First-principles data

ZnAu₃ (space group Pm-3m) | HSEsol (remark: without LO-TO splitting) | highest Γ-point phonon frequency: 154 cm⁻¹
Ti₄Pd₃PtGe₄ (space group P-43m) | BEEF-vdW | directional harmonic mean hole mass ⟨1/mh*⟩⁻¹: 0.818 m₀ | G_VRH: 45.30 GPa | Young's modulus E in the Hill approximation: 121.6 GPa | max. Γ phonon freq. (computed cell): 258.5 cm⁻¹ | mixing energy relative to TiPtGe and TiPdGe in the F-43m structure: 0.818 meV atom⁻¹ | Hill-averaged Poisson ratio: 0.342
Fr₂CuF₅ (space group P4/mmm) | GGA-PBEsol (remark: doubtful) | elastic stiffness c44: 14.74 GPa | Hill-averaged Poisson ratio: 0.306 | polycrystalline longitudinal elastic wave velocity vl: 2.579 km s⁻¹ | polycrystalline transverse sound velocity: 1.364 km s⁻¹ | elastic-constant Debye temperature TD: 162.2 K
In3GaTeSeS2 (space group Pm) | EV93 | relative permittivity εr (electronic contribution, averaged over directions): 9.464 | long-wavelength refractive index n∞ averaged over polarisation directions: 3.076
Cs2AgBiCl6 double perovskite (space group Fm-3m), -2.4% biaxial strain in the (001) plane | GGA-PBEsol | volume per atom: 29.6 Å³ per atom; vs experimental value: unstrained Cs2AgBiCl6 (Fm-3m): volume 31.43 Å³/atom (293 K, diffraction)
LiCdBiF₆ (space group P3) | GGA-PBEsol | heat of formation: -2.44 eV atom⁻¹
Mg3Se2Te (space group I-4m2) | vdW-DF-C09 | conduction-band effective mass: 0.19 m₀
Ag₃NbSe₃Te (space group R3m) | GGA-PBEsol | elastic-constant Debye temperature TD: 161.5 K
W₂V₃ (space group Fmmm), in the Ta₂V₃ lattice | r²SCAN | average distance from each atom to its closest neighbor: 2.607 Å | ⟨d⟩ from the W site to its 14 NNs: 2.926 Å
Cd₂SnPbAs₄ (space group I-42m) | HSE06 | theoretical band gap: 0.00 eV
LaAlS₂ (space group Pmn2₁) | GGA-PBEsol | theoretical band gap: 0.99 eV
NaAuBaTeSe (space group P2), uniaxial strain ∥ [010]: -2.4% | GGA-PBEsol (remark: without LO-TO splitting) | highest Γ-point phonon frequency: 226 cm⁻¹
Sr₂CaSnTe₄ (space group P2/m) | WC (remark: doubtful) | conduction-band effective mass: 0.38 m₀
TaNi₂Al (space group P4/mmm) | r²SCAN | volume per atom: 12.8 Å³ per atom
Nb₈Hf (space group I4/mmm), in the Nb₈V lattice | r²SCAN (remark: without LO-TO splitting) | highest Γ-point phonon frequency: 229 cm⁻¹
FrNa2TaO4 (space group I-42m) | HISS | theoretical Eg^dir: 5.642 eV | G_VRH: 18.81 GPa | Young's modulus E in the Hill approximation: 48.97 GPa | elastic stiffness c11: 79.65 GPa | elastic stiffness c12: 34.06 GPa | elastic stiffness c13: 24.64 GPa
MgZrIrIn (space group F-43m), +3% axial strain along [110] at fixed cross-section | GGA-PBEsol (remark: doubtful) | ε(0): 40.5
Sc₂SbAsO₆ (space group R3m), (10-10) in-plane biaxial strain of -0.8% | r²SCAN | total energy per atom referenced to zero strain: 0.773 meV atom⁻¹ | mean in-plane normal stress in the tension-positive convention: -1.051 GPa
YScInGa (space group F-43m) | MACE-MPA-0 (machine-learned potential) | volume per atom: 23.3 Å³ per atom
HfRuI₄Br₂ (space group C2/m) | PET-MAD-S 1.6+D3(BJ) (machine-learned potential) | bulk modulus: 16 GPa
Ra₂YSbO₆ (space group Fm-3m) | PET-MAD-S 1.6 (machine-learned potential) | bulk modulus: 121 GPa
VRuCu2 (space group P4/mmm) | r²SCAN (remark: without LO-TO splitting) | highest Γ-point phonon frequency: 265 cm⁻¹
SrAuSi (space group I-4m2) | HSE06 | theoretical band gap: 0.00 eV
Ga5In3N8 (space group P3m1) | GGA-PBEsol | volume per atom: 12.9 Å³ per atom
GaAl₃P₃N (space group Amm2) | BEEF-vdW (remark: without LO-TO splitting) | highest Γ-point phonon frequency: 587 cm⁻¹
LiTlSSe (space group I2₁2₁2₁) | MACE-MPA-0 (machine-learned potential) | G_VRH: 12.94 GPa | Young's modulus E in the Hill approximation: 33.51 GPa | Hill-averaged Poisson ratio: 0.295 | polycrystalline longitudinal elastic wave velocity vl: 2.958 km s⁻¹ | polycrystalline transverse sound velocity: 1.594 km s⁻¹ | elastic-constant Debye temperature TD: 178.2 K
W2SnSeS4Te (space group Cm) | LDA (remark: doubtful: it includes the strain energy of another functional's geometry) | heat of formation: -0.45 eV atom⁻¹
Sc2InS (space group R3m) | GGA-PBEsol (remark: without LO-TO splitting) | highest Γ-point phonon frequency: 368 cm⁻¹
AgCuAl2 (space group Pmm2) | PET-OMAD-S (machine-learned potential) | softest optical mode frequency at q = 0 (negative if unstable): 36.84 cm⁻¹
Cd₃Zn₂Al (space group Cmmm) | r2SCAN+D3(BJ)-ATM+SOC | volume per atom: 18.9 Å³ per atom
Nb4AsP3 (space group Cm) | PET-OMat-S (machine-learned potential) | bulk modulus: 178 GPa
Au₄In₇Pd (space group P-43m) | SevenNet-0 (machine-learned potential) | volume per atom: 24.0 Å³ per atom